Task: estimate the rev-vdW-DF2 result for WMoS4 (tungsten molybdenum sulfide) [Pmma].
Answer: V/N 17.9 Å^3/atom

Measurements on NaZnSb (P4/nmm) find a volume of 24.61 Å³/atom (diffraction).
Q: What does WC give for sodium zinc antimonide [P4/nmm]?
A: The V/N is 23.7 Å^3/atom.

Q: What does DFT-r2SCAN give for ReW2O9 (rhenium tungsten oxide) [P-3m1]?
A: The V/N is 13.6 Å^3/atom.

Task: estimate the SevenNet-0 (machine-learned potential) result for GeTiN2O [P2_1].
Answer: V/N 15.7 Å^3/atom

Q: What does SevenNet-0 (machine-learned potential) give for B20 RuGe [P2_13]?
A: The V/N is 14.7 Å^3/atom.

Experimentally, SrCd2Sb2 (P-3m1) has a volume of 30.04 Å³/atom (diffraction).
Q: What does PET-MAD-S 1.6 (machine-learned potential) give for SrCd2Sb2 (strontium cadmium antimonide) [P-3m1]?
A: The V/N is 30.7 Å^3/atom.

Task: estimate the DFT-r2SCAN result for Sn4Se7S [P1].
Answer: V/N 32.0 Å^3/atom

Q: What does PBE+D3(BJ) give for BiSbSe3 [R3m]?
A: The V/N is 27.1 Å^3/atom.

Q: What does DFT (LDA) give for HgSbS3 [P-1]?
A: The V/N is 23.8 Å^3/atom.

Task: estimate the DFT-PBEsol result for Li2SnN2 (lithium tin nitride) [P-3m1].
Answer: V/N 10.0 Å^3/atom

Task: estimate the DFT-PBEsol result for CsTiI3 [Pm-3m].
Answer: V/N 37.1 Å^3/atom

Task: estimate the DFT-PBE result for InGaPSb [R3m].
Answer: V/N 28.4 Å^3/atom

When MgS (Fm-3m) is measured, the volume is 17.61 Å³/atom (diffraction).
Task: estimate the PET-OMat-S (machine-learned potential) result for rock-salt magnesium sulfide [Fm-3m].
Answer: V/N 17.8 Å^3/atom

Task: estimate the optB88-vdW result for GeBiInTe4 [R3m].
Answer: V/N 33.4 Å^3/atom

Experiment gives Y (P63/mmc) a volume of 33.01 Å³/atom (diffraction).
Q: What does MEAM (force field) give for hexagonal close-packed yttrium?
A: The V/N is 33.2 Å^3/atom.

As measured, SnS (Fm-3m) has a volume of 24.39 Å³/atom (diffraction).
Q: What does DFT-PBE give for rock-salt tin monosulfide?
A: The V/N is 24.8 Å^3/atom.

Task: estimate the DFT-PBEsol result for In2PSb [R3m].
Answer: V/N 29.7 Å^3/atom

Q: What does DFT-PBE give for Cs2SnBr2I4 [Imm2]?
A: The V/N is 46.0 Å^3/atom.

Task: estimate the DFT-PBEsol result for WMo4 [Fmmm].
Answer: V/N 15.4 Å^3/atom

Q: What does PET-OMat-S (machine-learned potential) give for InGaAlAs3 [P3m1]?
A: The V/N is 25.6 Å^3/atom.

Q: What does DFT-PBEsol give for MgScGaO4 (magnesium scandium gallium oxide) [R3m]?
A: The V/N is 11.2 Å^3/atom.

Task: estimate the DFT-PBEsol result for Se2SiO6 [P2_1/c].
Answer: V/N 12.7 Å^3/atom

Q: What does DFT-PBEsol give for Ge5SnSiC5 [Pm]?
A: The V/N is 14.0 Å^3/atom.

Experiment gives PbF4 (I4/mmm) a volume of 14.48 Å³/atom (diffraction).
Task: estimate the PBE+D3(BJ) result for PbF4 [I4/mmm].
Answer: V/N 15.4 Å^3/atom

Task: estimate the SevenNet-0 (machine-learned potential) result for YAlN2 (yttrium aluminum nitride) [P3m1].
Answer: V/N 14.6 Å^3/atom

Task: estimate the vdW-DF-cx result for Ta2Se4S [Cm].
Answer: V/N 22.3 Å^3/atom

Task: estimate the DFT-PBE result for VSiC2 [P3m1].
Answer: V/N 11.0 Å^3/atom

Q: What does AM05 give for Tl2BiAsCl8 [Immm]?
A: The V/N is 33.4 Å^3/atom.

Q: What does SevenNet-0 (machine-learned potential) give for Li2AgF6 (lithium silver fluoride) [P4_2/mnm]?
A: The V/N is 11.8 Å^3/atom.

Q: What does DFT-PBE give for CdZn4Te5 (cadmium zinc telluride) [I-4m2]?
A: The V/N is 30.8 Å^3/atom.

In experiments on Cs2Pt3S4 (Fmmm), the volume is 26.22 Å³/atom (diffraction).
Q: What does DFT-PBE give for Cs2Pt3S4 (cesium platinum sulfide) [Fmmm]?
A: The V/N is 29.2 Å^3/atom.

Q: What does DFT-PBEsol give for Na3Y3Se2S4 [P-1]?
A: The V/N is 23.0 Å^3/atom.